Calculated properties

r²SCAN gives Co4GaMn2Si (P4/mmm) a largest atom-resolved magnetic moment of 3.15 μ_B, a saturation magnetic polarisation J_s of 1.19 T, an absolute DOS spin polarization at E_F of 74 % and a min(E_non-FM) − E_FM of 71 meV per magnetic atom.
In experiments on AlF5Mn (Cmcm), the volume is 12.03 Å³/atom (diffraction). r2SCAN+U+rVV10 gives AlF5Mn (Cmcm) a volume per atom of 11.9 A^3/atom.
r²SCAN gives CuGe2LiY2 (P-6m2) a volume per atom of 19.4 A^3/atom.
r2SCAN+U fit to orders, mean field gives O2V (Pca21) (transition: Curie) a mean-field T_C from exchange constants fitted to the energies of magnetic configurations of 323 K.
GGA-PBE gives Fe2Hf5O13 (C2/m) an E_f of -2.82 eV/atom.
r2SCAN+U gives LiTl9Mn3F24 (R3m) an E_f of -2.30 eV/atom.
BEEF-vdW gives AsTlY2 (P63/mmc) a net magnetization of 0.00 Bohr magnetons per atom.
r2SCAN+rVV10 predicts that CsLuTe2 (P63/mmc) has a volume per atom of 37.3 A^3/atom.
r²SCAN predicts that MnSbTl (P4/nmm) has a largest atom-resolved magnetic moment of 4.14 μ_B, a saturation magnetic polarisation J_s of 0.00 T, an absolute DOS spin polarization at E_F of 0.0 % and a min(E_non-FM) − E_FM of -241 meV per magnetic atom.
GGA-PBE predicts that Cl3NaV (Cmcm) has a largest atom-resolved magnetic moment of 2.22 μ_B, a saturation magnetic polarisation J_s of 0.00 T and a min(E_non-FM) − E_FM of -225 meV per magnetic atom.
GGA-PBE gives F8NbY (P42/mmc) a volume per atom of 20.9 A^3/atom.
r2SCAN+rVV10 predicts that Tl6PbI10 (P-31c) has a volume per atom of 37.7 A^3/atom.
r²SCAN predicts that RuSiU (Pnma) has a largest atom-resolved magnetic moment of 2.03 μ_B, a saturation magnetic polarisation J_s of 0.00 T, an absolute DOS spin polarization at E_F of 0.0 % and a min(E_non-FM) − E_FM of -7 meV per magnetic atom.
GGA-PBE predicts that Be2Co (Fd-3m) has a density ρ of 5.17 g/cm3, a decomposition energy (negative if stable) of 12 meV per atom, a cohesive energy of the solid of 4.41 eV/atom and a N(E_F) of 0.67 per eV per atom.
r²SCAN gives LiY2Ge (Fm-3m) a volume per atom of 22.4 A^3/atom.
rev-vdW-DF2 gives ordered CsMgI2.5Br0.5 (I4/mmm) a volume per atom of 38.1 A^3/atom.
r²SCAN gives MnNi4Y (F-43m) a net magnetization of 0.94 Bohr magnetons per atom.
r²SCAN gives ThRhAl (Pnma) a density ρ of 9.74 g/cm3, a cohesive energy of the solid of 5.91 eV/atom and a N(E_F) of 0.598 per eV per atom.
r2SCAN+rVV10 predicts that Cu2GdLuSe4 (P21/m) has a net magnetization of 0.00 Bohr magnetons per atom.
HSE06 gives AsLaO6Pt (P312) a computed band gap E_g of 4.21 eV.
r²SCAN gives Li2S2SeSn (Cmc21) a volume per atom of 23.4 A^3/atom.
GGA-PBE gives Al10Ho3 (Immm) a shear modulus μ of 55.3 GPa and an elastic modulus (E) of 134 GPa.
HSE06 gives orthorhombic Ca2Ge a computed minimum direct band gap of 0.74 eV.
r²SCAN predicts that Cr7Ni2Sb8 (Cm) has a largest atom-resolved magnetic moment of 3.40 μ_B, a saturation magnetic polarisation J_s of 0.78 T, an absolute DOS spin polarization at E_F of 54 % and a min(E_non-FM) − E_FM of 3 meV per magnetic atom.